DFT results

When ordered W₀.₇₅Mo₀.₂₅S₂ [Pmm2] ((010) in-plane biaxial strain of -3.6%) is calculated with GW (G0W0 from PBE), the calculated VBM–CBM gap is 1.34 eV. Experimentally, W0.75Mo0.25S2 (alloy, P63/mmc) has an optical gap of 1.9 eV (1 layer, reflectance contrast at room temperature). When Hf1 O4 Sn1 [Cmmm] ((001) in-plane biaxial strain of +3%) is calculated with LDA, the calculated VBM–CBM gap is 2.18 eV. We ran GW (G0W0 from PBE) on ScAlN2 [P3m1] and found that its calculated VBM–CBM gap is 3.94 eV. When Cd3 Mg1 O6 Zn2 [Cm] is calculated with PBE, the calculated VBM–CBM gap is 0.37 eV. When As2 Mn1 Ni1 [P3̄m1] is calculated with r2SCAN (remark: not the ground state), the calculated VBM–CBM gap is 0.00 eV. We ran HSEsol on an atomically thin sheet of As4 Br1 Cl1 I2 Se4 (uniaxial Δa/a0 = +2.25% at fixed transverse dimensions, with a the shortest lattice vector) (remark: doubtful: the k-points may have missed a band edge, or a crossing of bands) and found that its calculated VBM–CBM gap is 1.82 eV. When As4 In8 N1 P3 [R3m] is calculated with HSEsol, the calculated VBM–CBM gap is 0.00 eV. When Nb1 O4 Y1 [P2/c] is calculated with PBEsol, the calculated VBM–CBM gap is 3.39 eV. Experiment gives Nb1 O4 Y1 (C2/c) a band gap of 4.1 eV. We ran HSE06@PBE on Ba1 O6 Pb1 Zr2 [Amm2] (remark: doubtful: the step to a band edge, which was taken from another method's bands, may not hold here) and found that its calculated VBM–CBM gap is 4.71 eV. When Cl5 Pb2 Rb1 [I4/mcm] (P = 3 GPa) is calculated with r2SCAN0, the calculated VBM–CBM gap is 5.56 eV. In experiments on Cl5 Pb2 Rb1 (monoclinic, P21/c) at ambient pressure, the band gap is 4.83 eV. When wurtzite ZnSe [P63mc] is calculated with GW (G0W0 from PBEsol), the calculated VBM–CBM gap is 2.37 eV. Experiment gives it a band gap of 2.8 eV (wurtzite). When ordered Cd₀.₅Zn₀.₅O [P3m1] is calculated with HSEsol, the calculated VBM–CBM gap is 1.33 eV.